Simulation summary

Measurements on HgCr2Se4 (Fd-3m) find an ordered moment of 3 μB (for Cr, 2 K, saturation magnetization per Cr ion). With PBE+D3, we obtain for spinel HgCr₂Se₄ (remark: D3 may have made this false) a Cr spin moment of 2.79 μB.